Simulation summary

According to PBEsol, at 300 K with vibrations, rock-salt MgS (Fm-3m) has a volume at 300 K with vibrations by PBEsol of 17.71 Å³ per atom. In experiments on it, the volume is 17.61 Å³/atom (diffraction).

At the DFT (PBEsol) level, NaPbF3 (P6322) shows a formation energy of -2.4 eV/atom.

At the DFT (PBEsol) level, NbMoCo (Fmmm) shows a logarithmic mean energy of the phonons that couple of 18.4 meV, a London penetration depth without defects of 68 nm, a coherence length without defects of 44 nm, a spread of the superconducting gap over the Fermi surface of 40 %, a product of λ and the phonons' mean square energy of 299 meV² and a depairing current density without defects of 49 MA/cm².

According to r2SCAN+D4, LiAl(CN2)2 (I-42d) has a volume of 12 Å³/atom.

According to HSE06 hybrid DFT, Sr3SnS4 (Fmm2) has a calculated least direct gap of 2.20 eV.

At the an independent-particle absorption spectrum (r2SCAN, shifted to HSE06's gap) level, AsPSe3 (P3) (gap: HSE06, wavelength: 589, thickness: 50) shows a calculated height of the onset of absorption above the band gap of 0.10 eV, a refractive index at 589 nm of 5.27 and a birefringence at 589 nm of 1.261.

According to DD-r2SCANH with spin-orbit coupling, NaPaKr2Cl6 (P312) has an excess of the least direct gap over the band gap by DD-r2SCANH of 0.00 eV.

According to r2SCAN+rVV10, CsInGeTe4 (C2) has a density of 4.94 g/cm³ and a cohesive energy of 3.03 eV/atom.

At the r2SCAN meta-GGA level, ordered K0.5Na0.5N3 (P4/mcc) shows a net magnetic moment of 0.0 μB/atom.

At the HSE06+D3 level, YSbBr6 (C2) shows a calculated least direct gap of 3.84 eV, a density of 4.33 g/cm³ and an energy above competing phases of 22 meV/atom.

According to DFT (PBEsol), lithium hexafluoroaluminate (Li3AlF6) (R-3) has a volume of 10 Å³/atom.

According to r2SCAN meta-GGA, SrGeTeO6 (P312) has a density-of-states mass of the electrons of 0.488 mₑ, an electron mass in the lightest direction of 0.438 mₑ, an electron mass in the heaviest direction of 0.658 mₑ, an electrons' distance to the next band at their edge of 2.92 eV, a density-of-states mass of the holes of 21.782 mₑ and a hole mass in the lightest direction of 6.41 mₑ.

At the r2SCAN meta-GGA level, RbVTeO6 (P21) shows an electronic permittivity of 4.48, a lowest optical vibration of 39 cm⁻¹, a highest vibration at Γ, with the longitudinal shift of 971 cm⁻¹, a largest principal refractive index of 2.20 and a largest principal Born charge of V of 8.80 e.

At the DD-r2SCANH with spin-orbit coupling level, NaLi2NbSe4 (C2) shows an excess of the least direct gap over the band gap by DD-r2SCANH of 0.07 eV.

According to PET-OMat, harmonic (on a structure that the potential relaxed and DFT didn't), NiPdH2 (P4/nmm) (element: H) has a lowest optical phonon at Γ (negative if imaginary) by a learned potential of -277 cm⁻¹, a highest phonon at Γ without the LO shift by a learned potential of 1049 cm⁻¹, a lowest phonon among the waves that double the cell (negative if imaginary) by a learned potential of -278 cm⁻¹, a most imaginary phonon (negative, or 0 if there is none) by a learned potential of -278 cm⁻¹ and a top of the phonon spectrum by a learned potential of 1050 cm⁻¹.

At the r2SCAN+rVV10 level, La4Ac2TlIn (I4/mmm) shows a formation energy of -0.3 eV/atom.

According to an optimally tuned hybrid with spin-orbit coupling, chalcopyrite AgAlSe2 (I-42d) has a calculated band gap of 2.9 eV. In the lab, it shows a band gap of 2.55 eV (chalcopyrite).

According to phonons alone in r2SCAN, at 300 K, RbZr3C2O2 (R-3m) has a mean free path of electrons at 300 K in r2SCAN of 13.4 nm.

According to r2SCAN meta-GGA, silver molybdate (Ag2MoO4) (Fd-3m) has a density-of-states mass of the electrons of 0.91 mₑ, an electron mass in the lightest direction of 0.96 mₑ, an electron mass in the heaviest direction of 0.96 mₑ, an electrons' distance to the next band at their edge of 0.57 eV, a density-of-states mass of the holes of 6.89 mₑ and a hole mass in the lightest direction of 3.80 mₑ.

At the r2SCAN+rVV10, averaged at 300 K level, PbSnS2 (P21) shows a mean hole mass of 0.39 mₑ.

According to an independent-particle absorption spectrum (r2SCAN, shifted to HSE06's gap), Nb2Pd3S8 (Pbam) (remark: by direct transitions alone, 0.12 eV above the indirect gap) has a photon energy at which absorption reaches 1 per μm of 1.37 eV.

According to HSE06 hybrid DFT, cadmium chloride (CdCl2) (R-3m) has a calculated band gap of 4.9 eV. Measurements on it find a band gap of 6.4 eV (single crystal, near-normal-incidence reflectance).

At the r2SCAN meta-GGA level, Ac2BeO4 (Pnma) shows a calculated least direct gap of 4.19 eV.

At the PET-OMat, Reuss's bound at 300 K, on a structure that the potential relaxed and DFT didn't level, YbAuHg (P-62m) shows a Reuss bulk modulus at 300 K by a learned potential of 95.3 GPa.